Simulation summary

Calculations on AlFeTa3V7 [P3m1] (on the lattice of Ta3Mn7FeAl) with HSE06 yield a computed Eg of 0.00 eV.
Experimentally, Cu (fcc, Fm-3m) has a density of 8.9 g/cm³. Calculations on hcp Cu with PBEsol yield a volumetric mass density of 9.282 g cm⁻³, an average nearest-neighbor distance ⟨dNN⟩ of 2.523 angstrom, an a-axis lattice constant of 2.525 angstrom, a c-axis lattice parameter of 4.117 angstrom and a mean Cu-site bond distance (CN = 12) of 2.524 angstrom.
Calculations on AgMn2GaSe4 [I-42m] with r2SCAN (remark: not the ground state) yield a net magnetic moment μ of 1.25 μB/atom.
With PET-OMAD-S (machine-learned potential), we obtain for Ta3NbMo2 [I4/mmm] (I4/mmm order with 56% unlike pairs) a heat of formation of -0.11 eV per atom.
Calculations on AsCd2GeP3Sn [Pm] with r2SCAN yield a cell volume per atom of 25.0 Å³/atom.
Calculations on ordered Sn0.5Ge0.5 [C2/m] (+1.6% biaxial strain in the (001) plane, other dimensions held) with vdW-DF2 yield a N(E) within ~0.2 eV of EF of 0.058 states/eV per atom.
Calculations on CuIn2LiS2Se2 [C2] with r²SCAN-L yield a computed Eg of 0.82 eV.
Calculations on N2NbTa3Zr2 [P4mm] with PET-OMat-S (machine-learned potential) yield a cell volume per atom of 15.5 Å³/atom.
Calculations on CdPb3SSe3 [P4mm] (+1% biaxial strain in the (001) plane, other dimensions held) with vdW-DF2 yield an E_strained − E_unstrained of 1.793 meV per atom and a mean in-plane normal stress in the tension-positive convention of 0.971 GPa.
Calculations on ordered Hf0.75Zr0.25O2 [P-4m2] with SCAN (remark: doubtful) yield a hole eff. mass (directional harmonic avg.) of 1.246 m0.
Calculations on Ba2CdO6Se [Fm-3m] with PBEsol (remark: without LO-TO splitting) yield a highest optical phonon frequency at Γ of 675 cm-1.
Calculations on MgMnFe2N [P4/mmm] with OFR2 (remark: doubtful: it includes the strain energy of another functional's geometry) yield a heat of formation of -0.15 eV per atom.
Calculations on Ag2Au3CuIn4Sn2 [Amm2] with PET-MAD-S 1.6 (machine-learned potential) yield a heat of formation of -0.11 eV per atom.
Calculations on GeMgSe3Zn [P3m1] with r2SCAN yield a heat of formation of -0.69 eV per atom.
Calculations on Pb4S2SeTe [R3m] with r2SCAN yield a computed Eg of 0.77 eV.
As measured, unstrained O2RbSm (R-3m) has a volume of 18.23 Å³/atom (diffraction). Calculations on O2RbSm [R-3m] (+1.5% uniaxial strain along [0001]) with PBEsol yield a cell volume per atom of 17.8 Å³/atom.